crystal, symmetry, case, measured, theory, remark, result
trigonal In4NAs3, "P3m1, #156", "under uniaxial strain of +3% in the [0001] direction, other dimensions fixed", -, hybrid DFT (HSE06), -, electronic density of states near the Fermi level (within about 0.2 eV) 0.070 states/eV per atom; energy relative to the unstrained structure 8.827 meV atom⁻¹; stress along the uniaxial loading direction (positive for tension) 3.674 GPa
D019 MoCo3, P63/mmc, +0.5% biaxial strain in the (0001) plane, -, DFT (r2SCAN), -, electronic density of states near the Fermi level (within about 0.2 eV) 0.684 states/eV per atom; spin polarization ratio near the Fermi energy 20.34 %; maximum atom-resolved spin moment 0.830 μB
CaH2, Fm-3m, +0.5% biaxial strain in the (001) plane, "unstrained CaH2 (Pnma): volume 12.25 Å³/atom (150 K, diffraction)", PET-MAD-S 1.6 (machine-learned potential), -, V/N 13 Å3/atom
cubic antiperovskite Ca3GeO, "Pm-3m, #221", pressure: 3 GPa, Ca3GeO (Pm-3m) at ambient pressure: volume 21.14 Å³/atom (diffraction), MACE-MPA-0 (machine-learned potential), -, V/N 21 Å3/atom
CaMgCd2Al2, P-3m1, -, -, DFT (r2SCAN), -, formation enthalpy -0.2 eV/atom
FeOI, P2/c, -, -, DFT-LDA, -, V/N 18 Å3/atom
monoclinic copper trifluoride, "C2/m, #12", "+4.5% shear, axes [010] and [001]", -, SOGGA11-X, doubtful: the result may have an error that comes from the set-up or the analysis, median optical transition energy E_med 8.855 eV
MnLi2SiTe4, I-42m, on the lattice of MgLi2SiTe4, -, DFT (PBEsol), -, harmonic average of the effective mass of holes over crystal directions 0.424 m0; VRH shear modulus G 10.30 GPa; modulus of elasticity (Hill average) 27.39 GPa; C11 40.60 GPa; C12 25.96 GPa; C13 19.93 GPa
orthorhombic SrCu3InS4, "Ama2, #40", -, -, PBE0, -, "theoretical direct gap Eg,dir 2.755 eV"
YMn2C2, I4/mmm, on the lattice of YMn2B2, -, DFT (r2SCAN), -, electronic density of states near the Fermi level (within about 0.2 eV) 0.599 states/eV per atom; spin polarization ratio near the Fermi energy -42.35 %; maximum atom-resolved spin moment 1.419 μB
rhombohedral TiCuB, "R-3m, #166", -, -, LAK, -, electronic density of states near the Fermi level (within about 0.2 eV) 0.517 states/eV per atom
tetragonal Mn2AlGa, "P4/mmm, #123", -, -, HISS, -, magnetization M 2.1 μB per atom
trigonal Fe2Pt7, "P-31m, #162", +1% uniaxial deformation along [0001], -, MACE-MPA-0 (machine-learned potential), -, energy relative to the unstrained structure 1.252 meV atom⁻¹; stress along the uniaxial loading direction (positive for tension) 2.659 GPa
rhombohedral MgLuPd4In2, "R-3m, #166", "under uniaxial strain of +1.5% in the [0001] direction, other dimensions fixed", -, DFT (r2SCAN), -, electronic density of states near the Fermi level (within about 0.2 eV) 0.358 states/eV per atom; energy relative to the unstrained structure 2.248 meV atom⁻¹; stress along the uniaxial loading direction (positive for tension) 2.768 GPa
monoclinic C2I4O2Pt2, "C2/c, #15", (001) in-plane biaxial strain of -0.75%, -, r2SCAN+D3(BJ), -, "theoretical direct gap Eg,dir 1.896 eV"
MnPt, Pmma, -, -, optB88-vdW, -, magnetization M 0.0 μB per atom
β1-Cu3Al, "Fm-3m, #225", (110) in-plane biaxial strain of +1.5%, -, DFT (r2SCAN), -, volumetric mass density 7.316 g/cc; average nearest-neighbor distance 2.502 angstrom; shortest Al nearest-neighbour distance 2.503 angstrom; first-shell Al bond distance (max.) 2.542 angstrom; out-of-plane strain ε⊥ for the (110) orientation -0.899 %
rhombohedral Y3ScO6, "R-3, #148", +1.5% uniaxial deformation along [0001], -, hybrid DFT (HSE06), -, theoretical Eg 6.1 eV
LiSc2BiO6, R3, R3 order with 12% unlike pairs, -, hybrid DFT (HSE06), -, formation enthalpy -2.3 eV/atom
tetragonal MgTaPd6, "P4/mmm, #123", -, -, HISS, -, V/N 15 Å3/atom
Ge3H10Cl2N2O4, P-1, -, -, DFT-LDA, -, average electron effective mass 1.06 m0
hexagonal Cu7Ag, "P-6m2, #187", "biaxially strained by +1.5% in the (10-10) plane, cell otherwise fixed", -, GFN1-xTB (tight binding), -, energy relative to the unstrained structure 3.532 meV atom⁻¹; mean in-plane stress σ∥ (positive = tensile) 2.400 GPa
tetragonal Co2Pd5Cu, "I4/mmm, #139", -, -, MACE-MPA-0 (machine-learned potential), -, K0 154 GPa
trigonal WMo2TiSe8, "P3m1, #156", -, -, DFT-LDA, doubtful: it includes the strain energy of another functional's geometry, formation enthalpy -0.7 eV/atom
rhombohedral Mg4HgTe5, "R-3m, #166", -, -, DFT (r2SCAN), -, electronic density of states near the Fermi level (within about 0.2 eV) 0.169 states/eV per atom
B2 VRu, Pm-3m, +2.4% uniaxial strain along [111], -, AM05, -, electronic density of states near the Fermi level (within about 0.2 eV) 1.634 states/eV per atom; average Fermi velocity 3.030 10⁵ m/s; energy relative to the unstrained structure 6.584 meV atom⁻¹; stress along the uniaxial loading direction (positive for tension) 6.685 GPa
trigonal CaSn2Se3, "P-3m1, #164", -, -, SevenNet-0 (machine-learned potential), -, VRH shear modulus G 21.89 GPa; modulus of elasticity (Hill average) 57.30 GPa; C11 77.73 GPa; C12 30.60 GPa; C13 41.10 GPa; C33 68.39 GPa
tetragonal Mo3C2, "P4/mbm, #127", -, -, DFT-LDA, -, electronic density of states near the Fermi level (within about 0.2 eV) 0.647 states/eV per atom
MgHg3STe3, Pmm2, -, -, DFT-LDA, doubtful: it includes the strain energy of another functional's geometry, formation enthalpy -0.4 eV/atom
rhombohedral cobalt metastannate, "R-3, #148", -2% uniaxial deformation along [0001], -, BEEF-vdW, doubtful: the gap is so narrow that the bands may be crossed or inverted, theoretical Eg 0.1 eV
tetragonal MgZr2Mo, "P4/mmm, #123", -, -, PET-MAD-S 1.6 (machine-learned potential), -, lowest optical-branch frequency at the BZ center (negative for an imaginary mode) 94.79 1/cm
3R β-CuCNS, -, -, "CuCNS (rhombohedral beta-CuCNS, R3m): smallest direct gap 3.84 eV (film, UV-vis absorption)", hybrid DFT (HSE06), -, "theoretical direct gap Eg,dir 3.664 eV; harmonic average of the effective mass of holes over crystal directions 0.695 m0"